DFT results

Calculations on Sb [Pm-3m] with DFT-PBE yield a volume per atom of 30.1 Å³ per atom. As measured, it has a volume of 31.55 Å³/atom (diffraction).

Calculations on high quartz (silica) (+2.4% (0001) biaxial strain) with HSE06@PBE yield a calculated E_g^dir of 7.700 eV. As measured, unstrained SiO2 (P42/mnm) has an optical gap of 8.75 eV (single crystal, 290 K, optical absorption threshold).